In experiments on unstrained MnS (F-43m), the volume is 21.95 Å³/atom (diffraction). According to MACE-MPA-0 (machine-learned potential), MnS (Cmc21) (-0.75% uniaxial strain along [100]) has a volume of 23.0 Å³ per atom.
In experiments on ZnO (P63mc), the volume is 11.80 Å³/atom (diffraction). At the MACE-MPA-0 (machine-learned potential) level, tetragonal ZnO (P42/mmc) shows a volume of 12.3 Å³ per atom.
According to PBE, BaPbTi2O6 (Amm2) (remark: doubtful: it relaxed to a cell whose proportions differ from the given one's by over 8%) has a volume of 13.9 Å³ per atom.
At the PET-OMAD-S (machine-learned potential) level, rhombohedral Li8WO6 (R-3) shows a volume of 8.4 Å³ per atom.
At the rev-vdW-DF2 level, trigonal WTiS2Se2 (P3m1) shows a volume of 19.6 Å³ per atom.
At the PBE+D4 level, cubic CsTlBr3 (Pm-3m) shows a volume of 39.6 Å³ per atom.
At the PET-OMat-S (machine-learned potential) level, trigonal Ba2SiVS6 (P-3m1) shows a volume of 22.7 Å³ per atom.
According to MACE-MPA-0 (machine-learned potential), tetragonal Pb3ZrHf2O9 (P4/mmm) has a volume of 14.5 Å³ per atom.
According to MACE-MPA-0 (machine-learned potential), Cu2MnTiTe4 (I-42m) (at 4 GPa) has a volume of 26.8 Å³ per atom.
According to r2SCAN, Ti2AlC MAX phase has a volume of 13.9 Å³ per atom.
According to PBE+D3(BJ), monoclinic GaVTe4 (P2/m) (-1% uniaxial strain along [001]) has a volume of 25.5 Å³ per atom.
At the TPSS level, tetragonal ordered Ti0.5Zr0.5O2 (P-4m2) shows a volume of 10.6 Å³ per atom.
At the MACE-MPA-0 (machine-learned potential) level, tetragonal ordered SrHf0.5Ti0.5O3 (P4/m) (+1.5% biaxial strain in the (001) plane) shows a volume of 13.4 Å³ per atom.
According to PBEsol, monoclinic ordered PdNiGe0.5Si1.5 (Pm) (+0.5% biaxial strain in the (001) plane) has a volume of 13.6 Å³ per atom.
At the SevenNet-0 (machine-learned potential) level, orthorhombic BaCdSi2 (Amm2) (remark: doubtful: it relaxed to a cell whose proportions differ from the given one's by over 8%) shows a volume of 26.2 Å³ per atom.
Experimentally, BiScO3 (C2) at ambient pressure has a volume of 13.73 Å³/atom (diffraction). According to PBEsol, tetragonal BiScO3 (P4mm) (at 12 GPa) has a volume of 12.7 Å³ per atom.
At the optB88-vdW level, monoclinic WTaGeSi3 (Cm) shows a volume of 14.9 Å³ per atom.
At the PBEsol level, orthorhombic Li2Pt5Zn5 (Cmm2) (-1.5% biaxial strain in the (001) plane) shows a volume of 16.1 Å³ per atom.
Experimentally, SiO2 (P3221) has a volume of 12.55 Å³/atom (diffraction). According to LDA, low quartz (SiO2) has a volume of 11.7 Å³ per atom.
According to PBEsol, GaAlN2 (P3m1) has a volume of 10.9 Å³ per atom.
Experiment gives ZrSiO4 (I41/amd) a volume of 10.94 Å³/atom (diffraction). At the rigid-ion Morse (force field) level, orthorhombic ZrSiO4 (Pmc21) shows a volume of 17.5 Å³ per atom.
At the PBE level, orthorhombic BaPbSn2O6 (Pmm2) (at 16 GPa) shows a volume of 13.1 Å³ per atom.
Experimentally, unstrained CdTe (F-43m) has a volume of 34.01 Å³/atom (diffraction). At the PBEsol level, zinc-blende CdTe (F-43m) (+1% uniaxial strain along [111]) shows a volume of 34.4 Å³ per atom.
According to PBE, orthorhombic IrNiCu (Fmm2) has a volume of 13.0 Å³ per atom.